Calculated properties

Compound & Symmetry & Case & Theory & Remark & Result & observed \\
\hline
C5H13Cl3N2Mn & P21 & - & LAK & - & largest spin moment on one atom 4.444 μB & - \\
FeB-type HfSi & Pnma & - & r2SCAN-L & - & density of states within about 0.4 eV of the Fermi level 0.258 states/eV per atom & - \\
CdHfRh4Zn2 & P4/mmm & - & DFT-LDA & - & calculated band gap 0.00 eV & - \\
Ba2YAgO4 & P4/mmm & - & HSE06 hybrid DFT & - & volume 20.1 Å³ per atom & - \\
zeta-Fe2N & - & - & DFT (PBEsol) & - & density of states within about 0.4 eV of the Fermi level 1.022 states/eV per atom; spin polarisation near the Fermi level -47.23 %; largest spin moment on one atom 1.398 μB; energy relative to the P-31m structure -2.26 meV/atom & ordered moment 0.06 μB (for Fe, average moment per Fe) \\
HoSBr & Pmmn & on the lattice of HoSI & HSE06+D3(BJ) & - & largest spin moment on one atom 3.951 μB & - \\
TaCo4Ti5 & P4/mmm & - & r2SCAN meta-GGA & doubtful: the cells may be in different spin or electronic states, so their differences needn't come from the stated change & volume 13.8 Å³ per atom & - \\
Ga7AlTe2Se6 & P3m1 & - & PET-MAD-S 1.6+D3(BJ) (machine-learned potential) & - & shear modulus (Hill average) 18.42 GPa; Young's modulus (Hill average) 45.76 GPa; elastic constant C11 91.53 GPa; elastic constant C12 23.98 GPa; elastic constant C13 10.52 GPa; elastic constant C33 32.13 GPa & - \\
Bi2RuAlO6 & R-3m & - & rSCAN & doubtful: it includes the strain energy of another functional's geometry & formation energy -1.62 eV per atom & - \\
cubic ZnTe & - & strained +3.6% in shear between [110] and [001] & PBEsol+D3(BJ) & - & mean electron effective mass 0.09 electron masses & unstrained ZnTe (F-43m): electron mass 0.12 m_e (weighted average over directions) \\
Cr2B & Fddd & +4.5% uniaxial strain along [100] & DFT (PBEsol) & doubtful: the average over energy may be far from the value at the Fermi level itself, and can even change the other way & density of states within about 0.4 eV of the Fermi level 0.829 states/eV per atom & - \\
Sn2Ge3Se5 & Immm & biaxially strained by -3% in the (001) plane & r2SCAN meta-GGA & - & longest distance from Ge to its first shell of neighbours 2.812 Å; strain normal to the (001) plane 2.000 % & - \\
CdHgZn3Se5 & Imm2 & biaxially strained by +1% in the (001) plane & PBEsol+D3 & - & calculated band gap 0.57 eV & - \\
Sn3TeS3Se2 & P3m1 & - & rev-vdW-DF2 & - & formation energy -0.35 eV per atom & - \\
Ga5NAs2Sb2 & R3m & - & HSE06 hybrid DFT & - & formation energy -0.08 eV per atom & - \\
low-cristobalite AlPO4 & C2221 & - & DFT (PBEsol) & - & formation energy -2.73 eV per atom & AlPO4 (phase not stated): formation enthalpy -1733.8 kJ/mol (single crystal, 298 K) \\
YbNbO4 & I41/amd & - & r2SCAN meta-GGA & - & bulk modulus 150 GPa & - \\
C18H22Al2O4Se2 & P-1 & - & HSE06+D3 & - & calculated smallest direct gap 4.922 eV & - \\
HfCo4Ge6 & I-42m & - & MACE-MPA-0 (machine-learned potential) & - & elastic constant C44 63.52 GPa; Poisson's ratio (Hill average) 0.313; longitudinal speed of sound in a polycrystal 5.141 km/s; transverse speed of sound in a polycrystal 2.683 km/s; elastic Debye temperature 363.9 K & - \\
TiTe2 & P63mc & - & rSCAN & - & density of states within about 0.2 eV of the Fermi level 0.442 states/eV per atom & - \\
CsNbI5Cl & P1 & - & evGW0@r2SCAN & - & calculated band gap 1.87 eV & - \\
Fe4Ni2InGa & P-4m2 & at the lattice parameters of Fe4Ni2AlGa & r2SCAN meta-GGA & - & net magnetic moment 1.32 μB per atom & - \\
C6Br3F3 & C2/c & - & rev-vdW-DF2 & - & volume 17.1 Å³ per atom & - \\
PuIn3 & P4/mmm & biaxially strained by +1.6% in the (001) plane & r2SCAN meta-GGA & not the ground state & net magnetic moment 0.00 μB per atom & - \\
SrReF6 & R-3m & - & PBEsol+SOC & - & largest spin moment on one atom 2.366 μB; largest orbital moment on one atom, in size 0.112 μB & - \\
Al2TeS & P4/mmm & - & DFT (PBEsol) & - & formation energy -0.29 eV per atom & - \\
SrAgO2 & P4/mmm & - & LAK & - & volume 15.5 Å³ per atom & - \\
CaLaCuS3 & Cmcm & - & HSE06 hybrid DFT & - & calculated band gap 2.23 eV & - \\
Ni3Al5 & C2/m & biaxially strained by -3% in the (001) plane & EAM (force field) & - & volume 12.5 Å³ per atom & - \\
CaCu3O4 & Cmmm & under uniaxial strain of -1.5% in the [010] direction & optB88-vdW & - & calculated band gap 0.00 eV & - \\
Hf2PtNiSi2 & R3m & - & HSE06 hybrid DFT & - & mean electron effective mass 0.99 electron masses & - \\
CaCu2Se2 & P-3m1 & - & HSE06 hybrid DFT & - & mean electron effective mass 0.15 electron masses & - \\